Computed values

We ran r2SCAN on ScVHg [I4mm] (remark: not the ground state) and found that its electronic DOS in a window of about ±0.2 eV centered on the Fermi energy is 0.580 states/eV per atom, its average electron speed at the Fermi level is 3.616 10⁵ m/s, its DOS spin polarization near E_F is 31.08 % and its maximum site-projected spin moment is 1.148 μB.
When Ni3SO6 [R3] is calculated with SevenNet-0 (machine-learned potential) (remark: not the ground state), the incompressibility is 174 GPa.
When MnTe [Fm-3m] is calculated with PBEsol (remark: not the ground state; doubtful), the electronic DOS in a window of about ±0.2 eV centered on the Fermi energy is 0.746 states/eV per atom and the average electron speed at the Fermi level is 5.246 10⁵ m/s.
We ran AM05 on PbRuAs2 [R3m] (at 4 GPa) and found that its electronic DOS in a window of about ±0.2 eV centered on the Fermi energy is 0.775 states/eV per atom and its average electron speed at the Fermi level is 3.975 10⁵ m/s.
We ran PET-OMAD-S (machine-learned potential) on Ge-II (remark: without LO-TO splitting) and found that its highest optical phonon frequency at Γ is 172 cm-1. In the lab, Ge (diamond, Fd-3m) shows a highest zone-centre phonon of 300.6 cm⁻¹ (Raman).
When an atomically thin sheet of MoReS4 (-0.5% uniaxial strain in its plane, at right angles to a shortest lattice vector) is calculated with PBE, the in-plane transverse strain is 0.076 %.
When GeTeO4 [Cmmm] is calculated with PBE+SOC, the reciprocal of the direction-averaged inverse hole effective mass is 0.563 mₑ.
We ran PBE on ScCd2 [Fd-3m] and found that its electronic DOS in a window of about ±0.2 eV centered on the Fermi energy is 1.127 states/eV per atom.
We ran r2SCAN on BaSrIn2O5 [Cc] and found that its m_e* is 0.30 mₑ.
When CrFeGa2 [P4/mmm] (+0.8% uniaxial strain along [110]) is calculated with PBE, the average transverse strain is -0.222 %.
We ran PBE on CaZrRh2In10 [Pmmm] (-3.6% uniaxial strain along [001]) and found that its cell length a is 4.682 angstrom, its cell length b is 7.541 angstrom, its unit-cell parameter c is 8.990 angstrom, its D_calc is 7.770 g/cm3, its average distance from each atom to its closest neighbor is 2.864 angstrom and its shortest Rh–neighbor distance in the first coordination shell is 2.712 angstrom.
We ran r2SCAN+rVV10 on CdPbO2 [P4mm] and found that its reciprocal of the direction-averaged inverse hole effective mass is 0.973 mₑ.
When TaWC2 [P4/mmm] is calculated with r2SCAN, the E_form is -0.24 eV/atom.
When Ga3AlN3P [P3m1] (+4.5% shear strain between [0001] and [1-100]) is calculated with SCAN, the electronic DOS in a window of about ±0.2 eV centered on the Fermi energy is 0.054 states/eV per atom.
When AuTlGe [P6_3mc] is calculated with PBE, the electronic DOS in a window of about ±0.2 eV centered on the Fermi energy is 0.436 states/eV per atom.
When Bi-IV is calculated with PET-OMat-S (machine-learned potential), the cell volume per atom is 32.4 A^3/atom. When Bi (R-3m) is measured, the volume is 35.39 Å³/atom (diffraction).